crystal & space group & case & theory & computed band-gap energy [eV] & lab value \\
\hline
Ga$_{2}$SeTe$_{2}$ & Cc, No. 9 & (010)-oriented surface, t$_{film}$ = 7.0 Å & HISS & 1.51 & bulk Ga2SeTe2 (defect zincblende, vacancies without long-range order, F-43m): band gap = 1.27 eV (optical transmission and reflectance) \\
C$_{2}$Y$_{3}$ & R$\bar{3}$m, No. 166 & (11$\bar{2}$0)-oriented surface, t$_{film}$ = 9.0 Å & vdW-DF3-opt2 & 0.00 & - \\
Cr$_{6}$Ge$_{4}$MoV$_{5}$ & C2, No. 5 & - & hybrid DFT (HSE06) & 0.00 & - \\
InGa3TeSe3 & Cm & - & HISS & 1.68 & - \\